When orthorhombic Pt3NiCo2Fe2 (Fmmm) is calculated with DFT (PBEsol), the bulk modulus B0 is 238 GPa. When monoclinic ScGaK2O4 (P2/m) is calculated with DFT (PBEsol), the bulk modulus B0 is 111 GPa. We ran SevenNet-l3i5 (machine-learned potential) on Ca4Sc2Ga4O13 (I-42m) and found that its bulk modulus B0 is 77 GPa. We ran DFT (PBEsol) on Ga4P2AsSb (I-4) and found that its bulk modulus B0 is 71 GPa. We ran hybrid DFT (HSE06) on trigonal MoTaSiC3 (P3m1) and found that its bulk modulus B0 is 232 GPa. We ran DFT (PBEsol) on La3CoSb (Pm-3m) and found that its bulk modulus B0 is 56 GPa. When Cd4SSe2Te (Pmm2) is calculated with PET-OMAD-S (machine-learned potential), the bulk modulus B0 is 50 GPa. When MoPt5 (Cmmm) is calculated with PET-OMat-S (machine-learned potential), the bulk modulus B0 is 242 GPa. When tetragonal InAsS4 (I-4) is calculated with PET-MAD-S 1.6+D3(BJ) (machine-learned potential), the bulk modulus B0 is 24 GPa. When orthorhombic gallium sesquiselenide (Imm2) is calculated with DFT (r2SCAN), the bulk modulus B0 is 34 GPa. Experiment gives Ga2Se3 (Cc) a bulk modulus of 51 GPa (powder, high-pressure X-ray diffraction). When cubic GaPdZrLi (F-43m) is calculated with PET-OMAD-S (machine-learned potential), the bulk modulus B0 is 116 GPa. When CaAlF6 (Fm-3m) is calculated with DFT (PBEsol), the bulk modulus B0 is 60 GPa. When orthorhombic Zn4SeS2Te (Pmm2) is calculated with DFT (LDA), the bulk modulus B0 is 28 GPa. When CrB-type tungsten monoboride is calculated with PET-OMAD-S (machine-learned potential), the bulk modulus B0 is 313 GPa. When WB (I41/amd) is measured, the bulk modulus is 381 GPa (powder, radial X-ray diffraction in a diamond anvil cell to 36 GPa). We ran PET-OMat-S (machine-learned potential) on tetragonal GaCuPd2 (P4/mmm) and found that its bulk modulus B0 is 148 GPa. When cubic SrBaGe2O6 (Fm-3m) is calculated with rigid-ion Morse (force field), the bulk modulus B0 is 194 GPa. When orthorhombic B2NP (Pmn2_1) is calculated with PET-OMat-S (machine-learned potential), the bulk modulus B0 is 224 GPa. We ran DFT (PBEsol) on Ir4Tl4AlB (C2/m) and found that its bulk modulus B0 is 140 GPa. When cubic GaCuIrMg (F-43m) is calculated with rVV10+SOC, the bulk modulus B0 is 128 GPa. We ran DFT (PBEsol) on orthorhombic Ru7Mo (Fmm2) and found that its bulk modulus B0 is 338 GPa. When hexagonal Ru3ScB2 (P6/mmm) is calculated with PET-OMat-S (machine-learned potential), the bulk modulus B0 is 230 GPa. We ran PET-OMAD-S (machine-learned potential) on orthorhombic RuRh2 (Immm) and found that its bulk modulus B0 is 292 GPa. We ran DFT (PBEsol) on CuAl3Sb2Te2 (P-4m2) and found that its bulk modulus B0 is 56 GPa. When Mo4AlGeC2 (P-6m2) is calculated with PET-MAD-S 1.6 (machine-learned potential), the bulk modulus B0 is 171 GPa. We ran hybrid DFT (HSE06) on orthorhombic AlRu3Sc2 (Cmmm) and found that its bulk modulus B0 is 171 GPa. We ran PET-OMAD-S (machine-learned potential) on tetragonal In2Zn5S8 (I-4m2) and found that its bulk modulus B0 is 56 GPa. When tetragonal MoTi2Sb (P4/mmm) is calculated with MACE-MPA-0 (machine-learned potential), the bulk modulus B0 is 127 GPa. When orthorhombic SnZnAg2S2Se2 (Fmm2) is calculated with PET-OMat-S (machine-learned potential), the bulk modulus B0 is 50 GPa. We ran PET-OMat-S (machine-learned potential) on trigonal In6N5As (P31m) and found that its bulk modulus B0 is 101 GPa. We ran DFT (PBEsol) on rhombohedral Cd2Li2PAs (R3m) and found that its bulk modulus B0 is 56 GPa. We ran DFT (PBEsol) on Mg2ScNi3 (P4/mmm) and found that its bulk modulus B0 is 101 GPa. When cubic Al2CuIr (Fm-3m) is calculated with DFT (PBEsol), the bulk modulus B0 is 185 GPa.